DFT results

* Cs2HgCl4 (Pnma): r²SCAN bulk modulus B 10 GPa
* CePO4 (P21/c): r2SCAN+U, Reuss's bound at 300 K bulk modulus B 111 GPa; vs measured: bulk modulus 121 GPa (polycrystal)
* bcc Mo: PET-OMAD, Reuss's bound at 300 K, on a structure that the potential relaxed and DFT didn't bulk modulus B 255 GPa; vs measured: bulk modulus 261.2 GPa (bcc, polycrystal, 293 K)
* Re$_2$C (#194): vdW-DF3-opt2 bulk modulus B 414 GPa; vs measured: bulk modulus 405 GPa (powder XRD under compression)
* BIBO (BiB$_3$O$_6$): BEEF-vdW bulk modulus B 52 GPa; vs measured: bulk modulus 38 GPa (high-pressure powder XRD)
* K$_2$Ca(CO$_3$)$_2$ (#166): HSE06 bulk modulus B 45 GPa; vs measured: bulk modulus 48.8 GPa (single crystal, 298 K, single-crystal synchrotron XRD in helium to 6 GPa)
* KPb$_2$Cl$_5$ (#14): HSE06+D3 (remark: it relaxed far from the starting structure) bulk modulus B 28 GPa
* BaMn2P2 (I4/mmm): r2SCAN+D3 bulk modulus B 57 GPa